Calculated properties

SevenNet-l3i5 (machine-learned potential) predicts that a neutral Se-on-Zr antisite (next to 1 S, 4 Se and 1 Te) in a sheet of Zr3S2Se3Te (27-atom cell, from the pure elements) has an energy of formation of 4.57 eV.

r2SCAN+D3(BJ) gives a neutral Se vacancy (site 3 of 7) in TiPt3SSe7 (space group Cm) (24-atom cell) an average outward displacement of the defect's nearest neighbors of 0.034 Å and a largest atomic shift in the host crystal of 0.077 Å.

r²SCAN predicts that the (010) surface of Sc6Au5Ag (space group Cmmm) (slab thickness = 14.3 Å) has a N(E) within ~0.2 eV of EF of 0.806 states/eV per atom.

MS-PBEl gives the (100) surface of Ca2Pd3 (space group P4/mbm) (slab thickness = 10.5 Å) a calculated band gap Eg of 0.00 eV.

r²SCAN predicts that a Ge-on-In substitution (site 3 of 3) in ordered Sc0.125In0.375Al0.5N (space group P3m1) (1 out of 9) has a unit-cell parameter a of 3.292 Å, a c of 21.53 Å, a doped-site bond distance d_avg, averaged over the 4 nearest neighbours of 1.870 Å and a relative variation of the volume per atom of -1.463 %.

HSE predicts that a Cl-on-Se substitution (next to 2 Pt and 1 Ta) in a sheet of TaPtS2Se2 (dopant: Cl, 25%) (remark: doubtful) has a work function of 5.59 eV.

HSE predicts that ZnCd3Hg2S4Se2 (space group P1) has a calculated band gap Eg of 1.30 eV.

GGA-PBEsol predicts that a neutral Ni vacancy in Mg2Ni3As (space group R-3m) (24-atom supercell) has a N(E) within ~0.4 eV of EF of 0.504 states/eV per atom.

GAM gives Fe substituting for Al (site 2 of 7) in MoAl4 (space group Cm) (1 in 24) (remark: doubtful: it includes the strain energy of another functional's geometry) an energy of substitution of 1.11 eV.

mBJ predicts that CuAuB2S4 (space group P1) (remark: doubtful) has a conduction-band effective mass of 0.93 m₀.

GGA-PBEsol gives beta-WP2 a N(E) within ~0.4 eV of EF of 0.184 states/eV per atom.

GGA-PBEsol predicts that Mg4Rh8Al3Si (space group Pm-3m) has a ΔHf of -0.82 eV/atom.

GGA-PBEsol gives the (010) surface of HfMoSb4 (space group Cm) (slab thickness = 7.2 Å) a work function of 4.41 eV.

As measured, Se (P21/c) has a volume of 28.47 Å³/atom (173 K, diffraction). OFR2 gives Se (space group Cmcm) a mean atomic volume of 22.5 Å³/atom.

SevenNet-l3i5 (machine-learned potential) gives a neutral Ge vacancy in Hf5Ge3N (space group P63/mcm) (36-atom cell, from the pure elements) an energy of formation of 2.45 eV.

HSE predicts that the (001) surface of Sr3Au2Ga4 (space group C2/m) (slab thickness = 16.9 Å) (remark: doubtful: it includes the strain energy of another functional's geometry) has a γ_surf of 0.48 J/m^2.